{"compound": "CuRu2P2I2", "space_group": "F-43m", "system": "-1% uniaxial strain along [111]", "method": "RPBE", "N(E) within ~0.4 eV of EF [states/eV per atom]": 0.432}
{"compound": "YInF6", "space_group": "P4/mmm", "system": "+1.5% (110) biaxial strain", "method": "DFT-r2SCAN", "elastic strain energy [meV/atom]": 3.493, "mean biaxial stress (tension positive) [GPa]": 1.899}
{"compound": "SiGe", "space_group": "Ama2", "system": "+1.5% shear strain between [001] and [010]", "experimental value": "Si0.5Ge0.5 (diamond-type random alloy, Fd-3m): highest zone-centre phonon 490 cm⁻¹ (film, 300 K, Raman scattering)", "method": "Tersoff (force field)", "remark": "without LO-TO splitting", "top zone-centre optical mode [cm-1]": 498}
{"compound": "GaP", "space_group": "F-43m", "system": "using the InP cell parameters", "experimental value": "unstrained GaP (zinc blende, F-43m): highest zone-centre phonon 367 cm⁻¹ (Raman spectroscopy)", "method": "DFT-PBE", "remark": "without LO-TO splitting", "top zone-centre optical mode [cm-1]": 251}
{"compound": "Hf2Zr2NbN5", "space_group": "Cm", "method": "DFT-r2SCAN", "remark": "doubtful: it includes the strain energy of another functional's geometry", "E_f [eV/atom]": -1.82}
{"compound": "Bi2Se", "space_group": "P-3m1", "system": "+3.6% uniaxial deformation along [11-20], cell otherwise fixed", "method": "PBE+D3(BJ)", "uniaxial stress σ (positive in tension) [GPa]": 2.174}
{"compound": "ZnIn2S4", "space_group": "Aem2", "method": "LAK", "remark": "doubtful: it includes the strain energy of another functional's geometry", "E_f [eV/atom]": -0.94}
{"compound": "NbReS4", "system": "two-dimensional structure", "method": "DFT (LDA)", "electron affinity [eV]": 4.60}
{"compound": "SnSi4C5", "space_group": "R3m", "system": "6 GPa", "method": "PET-MAD-S 1.6 (machine-learned potential)", "remark": "without LO-TO splitting", "top zone-centre optical mode [cm-1]": 956}
{"compound": "Hf2InC MAX phase", "method": "DFT-PBEsol", "N(E) within ~0.2 eV of EF [states/eV per atom]": 0.247}
{"compound": "GaAlN2", "space_group": "P3m1", "system": "+2% uniaxial strain along [1-100]", "method": "PET-MAD-S 1.6 (machine-learned potential)", "volume [A^3/atom]": 11.0}
{"compound": "VN", "space_group": "P63/mmc", "experimental value": "VN (Fm-3m): volume 8.82 Å³/atom (293 K, diffraction)", "method": "DFT-PBEsol", "volume [A^3/atom]": 8.3}